Simulation summary

With DFT-r2SCAN, we obtain for CdCN₂ (R3̄m) a volume of 13.4 Å³ per atom. In the lab, CdCN2 (R-3m) shows a volume of 13.10 Å³/atom (diffraction).
With DFT-r2SCAN, we obtain for La3PbO (Pm-3m) a bulk modulus of 72 GPa.
With HSE06+D3, we obtain for AsSe₂ (C2) a mean lattice thermal conductivity with one isotope of each element at 300 K by the Boltzmann equation in HSE06 of 1.67 W/(m K).
With DFT-r2SCAN, we obtain for NiIr₃ (I4/mmm) a spin polarisation of the current, negative for the minority spin of -6 %, a lowest plasma frequency of any direction of 4.69 eV, a highest plasma frequency of any direction of 7.13 eV, a resistivity times mean free path of 6.3 10⁻¹⁶ Ω m², a resistivity times mean free path, along the best axis of 5.3 10⁻¹⁶ Ω m² and a resistivity times mean free path, along the worst axis of 10.0 10⁻¹⁶ Ω m².
With r2SCAN+rVV10, we obtain for SnGe3Te4 (R3m) a computed band gap of 0.10 eV.
Calculations on Te₂Se₃Br (P1̄) with r2SCAN+rVV10 yield a density of 5.00 g/cm³, an energy above competing phases of 40 meV/atom and a cohesive energy of 2.49 eV/atom.
Calculations on TbZnSn (P6₃/mmc) with DFT-r2SCAN yield a volume of 23.1 Å³ per atom.
Calculations on Y₂HfO₅ (Cmcm) (temperature: 300, mass of: Hf, mass: 88.9) with Boltzmann equation in the hybrid HSE06, with Hf's mass set to 88.9 yield a share of the lattice thermal conductivity that is tunnelling between modes at 300 K by the Boltzmann equation in HSE06, with one element's mass changed of 3.41 %, a share of the heat-carrying phonons' scattering that is by four-phonon collisions at 300 K by the Boltzmann equation in HSE06, with one element's mass changed of 5.4 %, a free path beyond which half of the heat is carried at 300 K by the Boltzmann equation in HSE06, with one element's mass changed of 63.6 nm, a lattice thermal conductivity along a at 300 K by the Boltzmann equation in HSE06, with one element's mass changed of 12.89 W/(m K), a lattice thermal conductivity along b at 300 K by the Boltzmann equation in HSE06, with one element's mass changed of 9.67 W/(m K) and a lattice thermal conductivity along c at 300 K by the Boltzmann equation in HSE06, with one element's mass changed of 15.13 W/(m K).
With DFT-HSE06, we obtain for Al₆C₃N₂ (R3̄m) a computed band gap of 2.45 eV.
Calculations on orthorhombic ZrMo₂O₈ (element: O, site: O4) with the Bethe-Salpeter equation for an X-ray absorption spectrum (on r2SCAN's bands) (remark: at one of O's 6 sites) yield a cross-section at the first peak of the O K edge by the Bethe-Salpeter equation of 4.27 Mb.
Calculations on Y₂In₂Se (R3̄m) with r2SCAN, for the best-conducting or the mean polarisation (remark: above a zero of ε1 at 5.38 eV that is too damped to count) yield an energy of the lowest plasmon for the best-conducting or the mean polarisation of 12.23 eV.
Calculations on 6H-Ba₃FeRu₂O₉ (double counting: following, bands: pbesol, kelvin: 600, wavelength: 633) with PBEsol+DMFT at 600 K with no U on the anions, paramagnetic, from the conductivity under 0.5 eV yield a plasma energy of the conductivity under 0.5 eV by DMFT of 2.16 eV.
With DFT-r2SCAN, we obtain for the (112̄0) surface of MgCu₂ (P6₃/mmc) a surface energy of 1.41 J/m².
With r2SCAN+rVV10, we obtain for the (113) surface of HoNiIn5 (P4/mmm) (no spin) a surface energy of 1.00 J/m².
With DFT-r2SCAN, we obtain for Ba2TaO4 (I4/mmm) a least plasma energy over polarisations of 2.44 eV, a ratio of the second-greatest to the greatest of the three principal plasma energies of 1, a share of sunlight that a flat surface absorbs of 56 %, a transmittance of daylight through a film 10 nm thick of 95 %, a plasmonic quality −ε1/ε2 at 633 nm of 0.00 and a reflectance at 633 nm of 15 %.
Calculations on Pr₄Re₆O₁₉ (I23) with Meep, on r2SCAN yield a wire-grid extinction ratio at 365 nm of 3.8 dB and a wire-grid transmittance at 365 nm of 90 %.